Simulation summary

Calculations on ZrSi (P2₁/m) with DFT-r2SCAN yield a volume of 18 Å³ per atom. Experimentally, ZrSi (Cmcm) has a volume of 17.49 Å³/atom (diffraction).
Calculations on Sr2Mg2Au2Si3Ge (C2) with r2SCAN+SOC yield an energy of formation of -0.6 eV per atom.
Calculations on AlGa₅P₄Sb₂ (Pmm2) (biaxial ε∥ = -0.75%, (001) plane) with MACE-MPA-0 (machine-learned potential) yield an energy relative to the unstrained cell of 0.788 meV/atom and a mean in-plane stress, positive in tension of -0.721 GPa.
Calculations on Ga₃AsBi₂ (I4̄m2) with DFT-PBEsol yield a volume of 29 Å³ per atom.
Calculations on BaCuGa (P-6m2) with SevenNet-l3i5 (machine-learned potential) (remark: doubtful: it relaxed to a cell whose proportions differ from the given one's by over 8%) yield a volume of 27 Å³ per atom.
Calculations on AlAgKF₆ (C2) with DFT (LDA) yield a volume of 15 Å³ per atom.
With r2SCAN+rVV10, we obtain for Cd₂Sn₂SeTe₃ (R3m) a volume of 28 Å³ per atom.
With vdW-DF-C09, we obtain for wurtzite CdS (P63mc) (-2% uniaxial strain along [11-20]) a calculated smallest direct gap of 1.165 eV. Experimentally, unstrained CdS (P63mc) has a band gap of 2.4 eV (bulk).